Al3AsSb2 (P3m1), at the lattice parameters of Ga3AsSb2 | PBE | theoretical band gap E_g 0.35 eV
Sc2GaAlO6 (R3), on the lattice of Sc2InAlO6 | HSE03 | theoretical band gap E_g 5.00 eV
Cs2Al2Br3F3 (R3m) | PBE | theoretical band gap E_g 2.54 eV
Li3SbTe4 (Fmm2) | r2SCAN | theoretical band gap E_g 0.91 eV
2H-WSSe (P6_3mc) | HSE06 | theoretical band gap E_g 1.29 eV; vs measured: WSSe (P3m1): optical gap = 1.84 eV (film, 1 layer, photoluminescence band centre)
Ta2Nb2AsP3 (Pmm2), +1.2% strain applied along the [100] axis | optB86b-vdW | theoretical band gap E_g 0.00 eV
wurtzite GaN (P63mc), +2.4% uniaxial strain along [1-100] | GW (G0W0@PBEsol) | theoretical band gap E_g 2.92 eV; vs measured: unstrained GaN (hexagonal, P63mc): band gap = 3.4 eV
PbHgS2 (P3m1) | HSE06 | theoretical band gap E_g 1.32 eV